Ni2InO4 in Fd-3m, transition: Curie by r2SCAN linear response, Monte Carlo => TC from linear-response Jij 213 K
L10 iron palladium in #123, transition: Curie by r2SCAN linear response, Monte Carlo => TC from linear-response Jij 1002 K; vs lab value: Curie temperature 757 K